Calculated properties

| formula | symmetry | system | functional | remark | result | measured |
|---|---|---|---|---|---|---|
| Ga4Al2PAs5 | Cm | +3% biaxial strain in the (100) plane | PBEsol | - | hole effective mass m_h* harmonically averaged over directions 0.116 m₀; strain-induced change in total energy 18.92 meV atom⁻¹; average in-plane stress (tensile positive) 4.392 GPa | - |
| AgKBr2 | #123 | - | PBE+D3(BJ) | - | hole effective mass m_h* harmonically averaged over directions 2.057 m₀ | - |
| Al3PAs2 | #156 | - | PBE+D3 | - | hole effective mass m_h* harmonically averaged over directions 0.273 m₀ | - |
| Mg2H2GeO5 | Imm2 | +1.5% shear strain between [010] and [001] | PBEsol | doubtful | hole effective mass m_h* harmonically averaged over directions 5.865 m₀ | - |
| hexagonal tungsten disulfide | - | - | GFN1-xTB (tight binding) | - | hole effective mass m_h* harmonically averaged over directions 0.639 m₀; Hill-averaged shear modulus G_H 36.85 GPa; polycrystalline Young's modulus (Hill) 92.59 GPa; elastic stiffness constant C11 204.7 GPa; elastic stiffness constant C12 40.01 GPa | WS2 (P63/mmc): Young's modulus = 302.4 GPa (monolayer); WS2 (single layer, P63/mmc): hole mass = 0.4 m_e (monolayer, film, 110 K, ARPES) |
| titanium orthosilicate | #65 | - | MS2 | - | hole effective mass m_h* harmonically averaged over directions 1.833 m₀ | - |
| Cs2SnBrClI4 | #107 | +3% biaxial strain in the (001) plane | MS2 | doubtful | hole effective mass m_h* harmonically averaged over directions 1.008 m₀ | - |
| LaTa3O9 | #12 | - | PBEsol | doubtful | hole effective mass m_h* harmonically averaged over directions 1.622 m₀ | - |